When V_O^0 (5-fold site) in Sr2ScRuO6 (space group C2/m) (30-atom cell) is calculated with HSE06 (remark: not the ground state), the calculated widest gap in the density of states around E$_{F}$ is 0.811 eV, the calculated HOMO-LUMO gap is 0.000 eV, the M$_{tot}$ per cell is 9 μ_B and the maximum site-projected spin moment is 2.647 μ_B.

When BaPb2Ti3O9 (space group Pm) is calculated with LC-ωPBE, the calculated widest gap in the density of states around E$_{F}$ is 8.456 eV and the calculated HOMO-LUMO gap is 8.456 eV.

We ran HSE06 on wurtzite BeO and found that its calculated widest gap in the density of states around E$_{F}$ is 9.637 eV and its calculated HOMO-LUMO gap is 9.637 eV. In the lab, it shows a band gap of 10.6 eV (wurtzite).

We ran PBEsol on Se replacing S (site 1 of 2) in SrCa$_{5}$S$_{6}$ (space group C2/m) (1 of 18 replaced) and found that its calculated widest gap in the density of states around E$_{F}$ is 2.157 eV and its calculated HOMO-LUMO gap is 2.157 eV.

When Te replacing Al in beta-Al$_{2}$TiO$_{5}$ (space group Cmcm) (1 of 12 replaced) is calculated with DD-r2SCANH (remark: doubtful), the calculated widest gap in the density of states around E$_{F}$ is 2.760 eV.

When a neutral Sn vacancy defect in CsRbSn$_{2}$O$_{3}$ (space group R$\bar{3}$m) (28 atoms/cell) is calculated with HSE06 (remark: doubtful: the moment doesn't fit the electron count, so bands are partly filled on this k-mesh), the calculated widest gap in the density of states around E$_{F}$ is 1.861 eV, the calculated HOMO-LUMO gap is 0.000 eV, the M$_{tot}$ per cell is 1.75 μ_B and the maximum site-projected spin moment is 0.119 μ_B.

We ran optB88-vdW on IrBiS (space group Pca2$_{1}$) and found that its calculated widest gap in the density of states around E$_{F}$ is 0.690 eV and its calculated HOMO-LUMO gap is 0.690 eV.

We ran DD-PBE0 on CsVCl$_{6}$ (space group F$\bar{4}$3m) and found that its calculated widest gap in the density of states around E$_{F}$ is 3.289 eV and its calculated HOMO-LUMO gap is 3.289 eV.

We ran HSE06 on monazite-type CaSeO$_{4}$ (space group P2$_{1}$/c) and found that its calculated widest gap in the density of states around E$_{F}$ is 5.675 eV and its calculated HOMO-LUMO gap is 5.675 eV.

When Cu replacing W in 2H-WSe$_{2}$ (space group P6$_{3}$/mmc) (1 of 8 replaced) is calculated with HSE06, the calculated widest gap in the density of states around E$_{F}$ is 0.265 eV and the calculated HOMO-LUMO gap is 0.000 eV. When WSe2 (P63/mmc) is measured, the band gap is 1.2 eV (n-type).

When Ti replacing Ge in Ba$_{2}$ZrGeO$_{6}$ (space group Fm$\bar{3}$m) (1 of 4 replaced) is calculated with HSE06, the calculated widest gap in the density of states around E$_{F}$ is 4.504 eV and the calculated HOMO-LUMO gap is 4.504 eV.

When Rh substituting for Co in LaCoC2 (space group P41) (12.5% Rh) is calculated with r2SCANh+SOC (remark: doubtful), the calculated widest gap in the density of states around E$_{F}$ is 0.390 eV and the calculated HOMO-LUMO gap is 0.390 eV.

When P$_{4}$N$_{3}$Cl$_{11}$ (space group R3) is calculated with HSE03, the calculated widest gap in the density of states around E$_{F}$ is 3.870 eV and the calculated HOMO-LUMO gap is 3.870 eV.

When H replacing O in scheelite-type YVO$_{4}$ (dopant: H, 12.5%) is calculated with B3LYP, the calculated widest gap in the density of states around E$_{F}$ is 2.875 eV, the calculated HOMO-LUMO gap is 2.875 eV, the M$_{tot}$ per cell is 1 μ_B and the maximum site-projected spin moment is 0.690 μ_B. As measured, undoped YVO4 (I41/amd) has a band gap of 3.8 eV.

When AlVO$_{4}$ (space group F$\bar{4}$3m) is calculated with HSE06, the calculated widest gap in the density of states around E$_{F}$ is 4.961 eV and the calculated HOMO-LUMO gap is 4.961 eV.

When a neutral K vacancy defect in RbKAuSb (space group P2$_{1}$/m) (32 atoms/cell) is calculated with LDA, the calculated widest gap in the density of states around E$_{F}$ is 0.861 eV and the calculated HOMO-LUMO gap is 0.000 eV.

We ran PBEsol on Ba substituting for Sr (site 2 of 2) in Sr8AuAs5 (space group I-4) (1 in 16) and found that its calculated widest gap in the density of states around E$_{F}$ is 0.837 eV and its calculated HOMO-LUMO gap is 0.837 eV.

When a neutral Cd antisite on the Zn site (site 3 of 3) in ordered Cd$_{0.375}$Hg$_{0.25}$Zn$_{0.375}$S (space group P3m1) (48 atoms/cell) is calculated with HSE06, the calculated widest gap in the density of states around E$_{F}$ is 1.587 eV and the calculated HOMO-LUMO gap is 1.587 eV.

We ran DSH on a neutral O vacancy defect in SnGeSiO$_{6}$ (space group P312) (27 atoms/cell) and found that its calculated widest gap in the density of states around E$_{F}$ is 3.453 eV and its calculated HOMO-LUMO gap is 3.453 eV.

We ran HSE06 on a neutral Sr vacancy defect in Sr$_{2}$LuNbO$_{6}$ (space group P2$_{1}$/c) (40 atoms/cell) and found that its calculated widest gap in the density of states around E$_{F}$ is 4.004 eV, its calculated HOMO-LUMO gap is 0.222 eV, its M$_{tot}$ per cell is 2 μ_B and its maximum site-projected spin moment is 0.388 μ_B.

When HfP$_{2}$S$_{6}$ (space group Fdd2) is calculated with RS-DDH, the calculated widest gap in the density of states around E$_{F}$ is 3.858 eV and the calculated HOMO-LUMO gap is 3.858 eV.

When Cd4HgZnTe6 (space group R3) is calculated with LDA, the calculated widest gap in the density of states around E$_{F}$ is 0.204 eV and the calculated HOMO-LUMO gap is 0.204 eV.

When NaAg3ZrSe4 (space group P-43m) is calculated with r2SCAN, the calculated widest gap in the density of states around E$_{F}$ is 1.563 eV and the calculated HOMO-LUMO gap is 1.563 eV.

We ran rVV10 on a neutral Te vacancy defect (site 1 of 2) in ScSb$_{3}$Se$_{4}$Te$_{2}$ (space group P1) (30 atoms/cell) and found that its calculated widest gap in the density of states around E$_{F}$ is 0.477 eV and its calculated HOMO-LUMO gap is 0.477 eV.